Simulation summary

| formula | space group | system | experiment | theory | remark | result |
|---|---|---|---|---|---|---|
| SeTeV2 | C2/m, No. 12 | - | - | MACE-MPA-0 (machine-learned potential) | - | B0 64 GPa |
| Cd6S5Se | P3m1, No. 156 | biaxially strained by +1.6% in the (10-10) plane | - | HSE06@PBE | - | calculated Eg (direct) 1.532 eV |
| SrTiO3 (strontium titanium oxide) | P4mm, No. 99 | - | SrTiO3 (Pm-3m): volume 11.91 Å³/atom (diffraction) | PET-OMAD-S (machine-learned potential) | - | mean atomic volume 11.8 A^3/atom |
| SnWO5 | I4mm | - | - | r2SCAN+rVV10 | - | electron effective mass 1.34 m0 |
| IrP2 (iridium phosphide) | P2_1/c, No. 14 | - | - | GGA-PBEsol | - | electron effective mass 0.90 m0 |
| Zn5S3Se2 | Cm | - | - | mBJ | - | calculated energy gap 3.21 eV |
| GeMgN2 | P3m1, No. 156 | P = 2 GPa | GeMgN2 (Pna21): band gap 4.28 eV (film, optical transmittance) | WC | - | calculated Eg (direct) 0.204 eV |
| vacancy-ordered double perovskite Rb2SnBr6 | Fm-3m | on the lattice of K2SnBr6 | unstrained Rb2SnBr6 (Fm-3m): bulk modulus 13.3 GPa (Brillouin scattering / ultrasonics) | GGA-PBE | - | B0 13 GPa |
| In5AlP6 | Cm | -2% uniaxial strain along [001] | - | HSE06@PBE | - | calculated energy gap 1.66 eV |
| Ni2B | I4/mcm | - | - | GGA-PBE | - | density of states within about 0.2 eV of the Fermi energy 0.633 states/eV per atom |
| GeHf2Si3V2 | Pm, No. 6 | - | - | GGA-PBEsol | - | mean atomic volume 15.3 A^3/atom |
| MgTiO3 (magnesium titanium oxide) | P4mm, No. 99 | - | - | AM05 | doubtful | directional harmonic mean hole mass ⟨1/mh*⟩⁻¹ 1.384 m0 |
| InGaSb2 (indium gallium antimonide) | Pmn2_1, No. 31 | - | Ga0.5In0.5Sb (alloy, F-43m): hole mass 0.23 m_e (polycrystal, 2.8e+18 carriers per cm³, 300 K, p-type, infrared reflectivity) | LAK | - | directional harmonic mean hole mass ⟨1/mh*⟩⁻¹ 0.055 m0 |
| As2Ga3Sb | I-4m2, No. 119 | - | - | HSEsol | - | calculated Eg (direct) 0.473 eV |
| PtS2Se2Sn | P2/m, No. 10 | - | - | MACE-MPA-0+D3(BJ) (machine-learned potential) | - | mean atomic volume 22.0 A^3/atom |
| Cs2YAgCl6 (cesium yttrium silver chloride) | I4/mmm, No. 139 | - | - | GGA-PBEsol | - | unit-cell edge length a 7.465 Å; cell length c 10.55 Å; ρ_calc 3.814 g/cm3; average nearest-neighbor distance 2.835 Å |
| CsRbBi2F8 (cesium rubidium bismuth fluoride) | P2/m, No. 10 | - | - | GGA-PBEsol | doubtful | electron effective mass 1.29 m0 |
| MnFe2Co intermetallic | Cmmm, No. 65 | biaxially strained by +3% in the (100) plane | - | GGA-PBEsol | doubtful | strain-induced change in total energy 16.77 meV/atom |
| Ba2PbBi2 intermetallic | Cmc2_1, No. 36 | - | - | PET-OMat-S (machine-learned potential) | without LO-TO splitting | highest-frequency Γ mode without LO–TO splitting 99 cm-1 |
| Li8VO6 (lithium vanadium oxide) | R-3, No. 148 | P = 2.5 GPa | - | LDA | - | density of states within about 0.4 eV of the Fermi energy 0.263 states/eV per atom; electron spin polarization in an energy window around EF 98.33 %; maximum site-projected spin moment 0.940 Bohr magnetons |
| MoNb2CN2 | P3m1 | - | - | GGA-PBEsol | - | density of states within about 0.2 eV of the Fermi energy 0.474 states/eV per atom |
| CoPt2Fe intermetallic | R-3m, No. 166 | - | - | GGA-PBEsol | doubtful | magnetization M 1.30 Bohr magnetons per atom |
| Au2Cl3I3K2 | Fmm2, No. 42 | - | - | PET-MAD-S 1.6+D3(BJ) (machine-learned potential) | - | lowest zone-center optical phonon frequency (negative if imaginary) -53.68 cm-1 |
| BaAlSn intermetallic | P-6m2, No. 187 | - | - | vdW-DF2 | - | lowest zone-center optical phonon frequency (negative if imaginary) -90.27 cm-1 |